DFT results

| Formula | Space group | Case | Functional | Remark | Result | lab value |
|---|---|---|---|---|---|---|
| InZnHf2 | P4/mmm | - | r²SCAN | - | lattice constant a 3.051 Å; unit-cell parameter c 8.378 Å; mass density 11.44 g/cm³; nearest-neighbor distance averaged over all atoms 2.917 Å; average distance d_avg from Hf to the 12 nearest atoms 3.024 Å | - |
| HfSiC2 | P6_3mc | - | PBEsol | - | lattice constant a 3.345 Å; unit-cell parameter c 10.72 Å; mass density 7.375 g/cm³; nearest-neighbor distance averaged over all atoms 1.945 Å | - |
| diyttrium triselenide | C2/m | ε_biax = -1.5% in the (001) plane | HSE06 | - | lattice constant a 6.989 Å; b-axis length 12.09 Å; unit-cell parameter c 7.095 Å; mass density 4.861 g/cm³; nearest-neighbor distance averaged over all atoms 2.833 Å; shortest Y–neighbor distance in the first coordination shell 2.828 Å | unstrained Y2Se3 (Fddd): density = 5.13 g/cm³ |
| NaTaOCl4 | C2 | -1.6% biaxial strain in the (100) plane | rVV10 | doubtful | lattice constant a 12.42 Å | - |
| FeCeGe3 | I4mm | 5 GPa | r²SCAN | - | lattice constant a 4.204 Å; unit-cell parameter c 9.742 Å; mass density 7.983 g/cm³; nearest-neighbor distance averaged over all atoms 2.407 Å; shortest Fe–neighbor distance in the first coordination shell 2.216 Å; maximum first-shell bond length around iron 2.288 Å | FeCeGe3 (I4mm) at ambient pressure: a = 4.332, c = 9.955 Å |
| Ba2NF | R-3m | - | r²SCAN | - | lattice constant a 3.994 Å; unit-cell parameter c 19.92 Å; mass density 5.569 g/cm³; nearest-neighbor distance averaged over all atoms 2.799 Å; shortest N–neighbor distance in the first coordination shell 2.753 Å; maximum first-shell bond length around nitrogen 2.753 Å | - |
| PdLiKCl6 | P312 | ε_biax = -2.4% in the (11-20) plane | r²SCAN | - | lattice constant a 6.250 Å; unit-cell parameter c 6.777 Å; mass density 2.586 g/cm³; nearest-neighbor distance averaged over all atoms 2.431 Å; shortest Cl–neighbor distance in the first coordination shell 2.328 Å; maximum first-shell bond length around chlorine 2.559 Å | - |
| Al2GaBP4 | P3m1 | - | PBEsol | - | lattice constant a 3.680 Å; unit-cell parameter c 12.34 Å; mass density 2.966 g/cm³; nearest-neighbor distance averaged over all atoms 2.212 Å; shortest P–neighbor distance in the first coordination shell 1.981 Å; maximum first-shell bond length around phosphorus 2.381 Å | - |
| NbMoRuNi | P-1 | - | r²SCAN | - | lattice constant a 3.804 Å; b-axis length 3.835 Å; unit-cell parameter c 3.908 Å; mass density 10.15 g/cm³; nearest-neighbor distance averaged over all atoms 2.700 Å; average distance d_avg from Mo to the 12 nearest atoms 2.722 Å | - |
| MgAg2GeS4 | I-4 | - | r²SCAN | - | lattice constant a 5.753 Å; unit-cell parameter c 10.81 Å; mass density 4.091 g/cm³; nearest-neighbor distance averaged over all atoms 2.339 Å; average distance d_avg from Ag to the 4 nearest atoms 2.562 Å | - |
| AlBP2 | Pmn21 | +1.5% uniaxial strain along [100] | r²SCAN | - | lattice constant a 3.522 Å; b-axis length 6.294 Å; unit-cell parameter c 5.731 Å; mass density 2.607 g/cm³; nearest-neighbor distance averaged over all atoms 2.076 Å; shortest B–neighbor distance in the first coordination shell 1.973 Å | - |
| Ti3ZrSi4 | Cm | [100] axis strained uniaxially by -2% | r²SCAN | - | lattice constant a 7.039 Å; b-axis length 7.338 Å; unit-cell parameter c 5.087 Å; mass density 4.678 g/cm³; nearest-neighbor distance averaged over all atoms 2.491 Å; shortest Zr–neighbor distance in the first coordination shell 2.619 Å | - |
| InZn3AgS5 | P1 | 2 GPa | r²SCAN | - | lattice constant a 6.381 Å; b-axis length 6.723 Å; unit-cell parameter c 10.29 Å; mass density 4.606 g/cm³; nearest-neighbor distance averaged over all atoms 2.339 Å; shortest In–neighbor distance in the first coordination shell 2.441 Å | - |
| RhPt3 | Pm-3m | 2 GPa | r²SCAN | - | lattice constant a 3.896 Å; mass density 19.32 g/cm³; nearest-neighbor distance averaged over all atoms 2.755 Å; shortest Pt–neighbor distance in the first coordination shell 2.755 Å; maximum first-shell bond length around platinum 2.755 Å; volume change -0.716 % | - |
| InTlCuAgSe4 | I-4 | - | r²SCAN | - | lattice constant a 6.029 Å; unit-cell parameter c 11.80 Å; mass density 6.243 g/cm³; nearest-neighbor distance averaged over all atoms 2.501 Å | - |
| Mg2HgZn3S6 | P3m1 | - | r²SCAN | - | lattice constant a 3.925 Å; unit-cell parameter c 19.43 Å; mass density 4.086 g/cm³; nearest-neighbor distance averaged over all atoms 2.378 Å | - |
| Au2CrO2 | P-3m1 | -1% biaxial strain in the (0001) plane | r²SCAN | - | lattice constant a 2.897 Å; unit-cell parameter c 8.879 Å; mass density 12.30 g/cm³; nearest-neighbor distance averaged over all atoms 2.080 Å; shortest O–neighbor distance in the first coordination shell 1.951 Å; maximum first-shell bond length around oxygen 1.951 Å | - |
| InV2 | I4/mmm | - | r²SCAN | - | lattice constant a 3.184 Å; unit-cell parameter c 9.394 Å; mass density 7.557 g/cm³; nearest-neighbor distance averaged over all atoms 2.626 Å; shortest In–neighbor distance in the first coordination shell 2.887 Å; maximum first-shell bond length around indium 3.184 Å | - |
| RhAgRb2F6 | Fm-3m | - | r²SCAN | - | lattice constant a 8.677 Å; mass density 5.040 g/cm³; nearest-neighbor distance averaged over all atoms 2.244 Å; average distance d_avg from Rb to the 12 nearest atoms 3.073 Å | - |
| In2Ga5As6Sb | R3m | - | r²SCAN | - | lattice constant a 4.145 Å; unit-cell parameter c 71.24 Å; mass density 5.402 g/cm³; nearest-neighbor distance averaged over all atoms 2.486 Å | - |
| Ga3NPSb | P3m1 | - | r²SCAN | - | lattice constant a 3.785 Å; unit-cell parameter c 9.555 Å; mass density 5.265 g/cm³; nearest-neighbor distance averaged over all atoms 2.214 Å; shortest Ga–neighbor distance in the first coordination shell 1.948 Å; maximum first-shell bond length around gallium 2.533 Å | - |
| W3MoS8 | P-6m2 | - | r²SCAN+rVV10 | - | lattice constant a 3.171 Å; unit-cell parameter c 24.96 Å; mass density 6.908 g/cm³; nearest-neighbor distance averaged over all atoms 2.406 Å | - |
| Al4GaN5 | Immm | [010] axis strained uniaxially by -3% | r²SCAN | - | lattice constant a 2.908 Å; b-axis length 3.952 Å; unit-cell parameter c 14.56 Å; mass density 4.917 g/cm³; nearest-neighbor distance averaged over all atoms 1.976 Å; shortest Ga–neighbor distance in the first coordination shell 1.976 Å | - |
| LiFeBa2 | R3m | - | PBEsol | - | lattice constant a 4.512 Å; unit-cell parameter c 24.27 Å; mass density 3.929 g/cm³; nearest-neighbor distance averaged over all atoms 2.986 Å | - |
| zinc metagermanate | Amm2 | - | HSE06 | - | lattice constant a 3.008 Å; b-axis length 5.569 Å; unit-cell parameter c 8.568 Å; mass density 4.304 g/cm³; nearest-neighbor distance averaged over all atoms 1.796 Å | - |
| CdGePBi | I2_12_12_1 | - | r²SCAN | - | lattice constant a 5.899 Å; b-axis length 6.282 Å; unit-cell parameter c 12.05 Å; mass density 6.323 g/cm³; nearest-neighbor distance averaged over all atoms 2.530 Å; average distance d_avg from Ge to the 2 nearest atoms 2.394 Å | - |
| BeMg2S3 | Cc | - | r²SCAN | - | lattice constant a 6.578 Å; b-axis length 11.56 Å; unit-cell parameter c 6.509 Å; mass density 2.172 g/cm³; nearest-neighbor distance averaged over all atoms 2.233 Å; ∠(a, c) of the conventional cell 108.1 deg | - |
| WVCN | P3m1 | [11-20] axis strained uniaxially by +0.8% | r²SCAN | - | lattice constant a 2.839 Å; unit-cell parameter c 5.483 Å; mass density 11.25 g/cm³; nearest-neighbor distance averaged over all atoms 2.126 Å; shortest N–neighbor distance in the first coordination shell 2.131 Å; maximum first-shell bond length around nitrogen 2.158 Å | - |
| Al2GaScN4 | Pmm2 | ε_biax = -1% in the (001) plane | r²SCAN | - | lattice constant a 3.163 Å; b-axis length 6.341 Å; unit-cell parameter c 4.589 Å; mass density 4.053 g/cm³; nearest-neighbor distance averaged over all atoms 1.927 Å; shortest Al–neighbor distance in the first coordination shell 1.900 Å | - |
| Au3Ba2Ge | Pmm2 | - | PBEsol | - | lattice constant a 4.330 Å; b-axis length 4.663 Å; unit-cell parameter c 8.011 Å; mass density 9.633 g/cm³; nearest-neighbor distance averaged over all atoms 2.874 Å | - |
| Zn4Mg2S5Se | P3m1 | - | r²SCAN | - | lattice constant a 3.905 Å; unit-cell parameter c 19.18 Å; mass density 3.600 g/cm³; nearest-neighbor distance averaged over all atoms 2.364 Å | - |
| manganese aluminium boride MAB phase | - | ε_biax = +1% in the (001) plane | r²SCAN | - | lattice constant a 2.897 Å; b-axis length 11.15 Å; unit-cell parameter c 2.802 Å; mass density 5.813 g/cm³; nearest-neighbor distance averaged over all atoms 2.008 Å; shortest B–neighbor distance in the first coordination shell 1.754 Å | Mn2AlB2 (Cmmm): a = 2.92, b = 11.061, c = 2.896 Å (powder XRD, on the paper's own axes) |